tetragonal strontium aluminum tantalate [P4/mmm], initial space group P4/mmm, form 2
functional: HSE06 hybrid DFT
computed E<sub>gap</sub>: 2.5 eV

trigonal SrMn<sub>2</sub>F<sub>6</sub> [P-31m]
functional: LDA+U
computed E<sub>gap</sub>: 3.0 eV

tetragonal UPSe [P4/nmm], +2.4% uniaxial deformation along [001]
functional: DFT-LDA
computed E<sub>gap</sub>: 0.0 eV

orthorhombic ordered TaAs<sub>0.5</sub>P<sub>0.5</sub> [Imm2], Imm2-ordered, unlike-pair fraction 50%
functional: DFT (PBEsol)
computed E<sub>gap</sub>: 0.0 eV

β-tetrathiafulvalene (C<sub>6</sub>H<sub>4</sub>S<sub>4</sub>), under 4.5 GPa
functional: rVV10
remark: doubtful: the cell isn't fully relaxed
computed E<sub>gap</sub>: 1.2 eV

Ba3OS2 [P-3m1], P-3m1 order with 33% unlike pairs
functional: r2SCAN0
computed E<sub>gap</sub>: 4.0 eV

monoclinic Ag<sub>2</sub>SiS<sub>3</sub> [P2<sub>1</sub>/c], +1% biaxial strain parallel to (001)
functional: DFT (PBEsol)
computed E<sub>gap</sub>: 1.3 eV

orthorhombic indium monoantimonide [Pmna], +3% uniaxial deformation along [001]
functional: v2-sregTM
computed E<sub>gap</sub>: 0.0 eV
experiment: unstrained InSb (sphalerite, F-43m): band gap = 0.18 eV (at Γ)

trigonal ordered Ba<sub>0.5</sub>Sr<sub>0.5</sub>Fe<sub>2</sub>O<sub>4</sub> [P-31m]
functional: HSE06 hybrid DFT
remark: not the ground state
computed E<sub>gap</sub>: 2.9 eV

TiNb3C4 [Pmm2]
functional: DFT-LDA
computed E<sub>gap</sub>: 0.0 eV

trigonal PbGeSi [P-3m1], -2.4% biaxial strain parallel to (0001)
functional: HSE06 hybrid DFT
computed E<sub>gap</sub>: 0.0 eV

tetragonal In<sub>3</sub>CuO [P4/mbm]
functional: HSE06 hybrid DFT
computed E<sub>gap</sub>: 0.0 eV

tetragonal ZrSiS<sub>4</sub> [I4<sub>1</sub>/amd], under 4 GPa
functional: PBEsol0
computed E<sub>gap</sub>: 3.2 eV

rhombohedral LiAg<sub>2</sub>PCl<sub>6</sub> [R3], (0001) plane strained biaxially by -3%, remaining dimensions unchanged
functional: DFT-LDA
computed E<sub>gap</sub>: 2.8 eV

tetragonal Ag<sub>2</sub>HgSiSe<sub>4</sub> [I-42m]
functional: CAM-B3LYP
computed E<sub>gap</sub>: 3.4 eV

monoclinic SnTiSe<sub>4</sub> [C2/m]
functional: HSE06 hybrid DFT
computed E<sub>gap</sub>: 0.0 eV

tetragonal Y<sub>2</sub>CuO<sub>4</sub> [I4/mmm]
functional: r2SCAN meta-GGA
computed E<sub>gap</sub>: 0.0 eV

Ni2In-type CaH2 [P63/mmc], started as Cmcm
functional: B3PW91
computed E<sub>gap</sub>: 2.0 eV

ScInBr6 [Fm-3m]
functional: MS2
computed E<sub>gap</sub>: 1.4 eV

monoclinic V<sub>3</sub>Nb<sub>7</sub> [C2/m]
functional: HSE06 hybrid DFT
computed E<sub>gap</sub>: 0.0 eV

tetragonal MgIn<sub>2</sub>SiN<sub>4</sub> [I-42m], (001) plane strained biaxially by +2.4%, remaining dimensions unchanged
functional: HSE12
computed E<sub>gap</sub>: 2.5 eV

C24H16S2 [P21/c]
functional: optB88-vdW
computed E<sub>gap</sub>: 1.8 eV

tetragonal Ta<sub>5</sub>Cu [P4/mmm]
functional: HSE06 hybrid DFT
computed E<sub>gap</sub>: 0.0 eV

scheelite scandium orthovanadate, (001) plane strained biaxially by +1%, remaining dimensions unchanged
functional: SCAN+rVV10
computed E<sub>gap</sub>: 2.8 eV
experiment: unstrained ScVO4 (I41/amd): optical gap = 3.49 eV (77 K, lowest band of the luminescence excitation spectrum)